Calculated properties

1. AlGaWO<sub>6</sub> in P-31c: rMGGAC hole effective mass (harmonic mean over directions) 1.069 m0
2. Ni in Pm-3n: PBEsol magnetic moment per atom 0.6 μB per atom [experiment: Ni (Fm-3m): saturation moment per atom = 0.606 μB (at absolute zero)]
3. Pu<sub>3</sub>Ga in P4mm: PBEsol elastic stiffness c33 87.66 GPa, elastic stiffness c44 45.29 GPa, maximum local spin moment 3.576 μB, polycrystalline Poisson's ratio ν (Hill average) 0.342, polycrystalline longitudinal sound velocity 2.812 km s⁻¹, polycrystalline transverse sound velocity 1.377 km s⁻¹
4. MoCo<sub>3</sub>B<sub>2</sub> in P6/mmm: r2SCAN (remark: doubtful: a missing or small moment may come from starting with too little spin, or none) crystal density 8.622 g/cm3, ⟨d<sub>NN</sub>⟩ 2.124 Å, unit-cell parameter a 4.724 Å, c 2.934 Å, ⟨d⟩ from the Mo site to its 20 NNs 2.780 Å
5. Mn2CoAl in F-43m, +1.5% biaxial strain in the (110) plane: r2SCAN maximum local spin moment 3.634 μB, strain energy 5.194 meV atom⁻¹, mean in-plane stress (negative in compression) 4.239 GPa
6. NaSbTe<sub>2</sub> in R3m: HSE06 theoretical minimum direct band gap 1.458 eV, hole effective mass (harmonic mean over directions) 0.491 m0 [experiment: NaSbTe2 (alloy, Fm-3m): band gap = 0.47 eV]
7. Fe8Co4SiGe3 in P-43m: HSE06 magnetic moment per atom 1.8 μB per atom
8. Lu<sub>2</sub>Pd<sub>3</sub>ZnSi<sub>4</sub> in P-4m2: LDA cell volume per atom 16 Å^3/atom
9. SrIr2B2 in Fddd: TPSS theoretical bandgap energy 0.0 eV
10. Al<sub>2</sub>PbZrO<sub>6</sub> in R3: mBJ hole effective mass (harmonic mean over directions) 1.574 m0
11. LaLiSe2 in R-3m: WC ΔH<sub>f</sub> -1.7 eV atom⁻¹
12. Pb2MoO5 in I4mm: QSGW theoretical minimum direct band gap 4.758 eV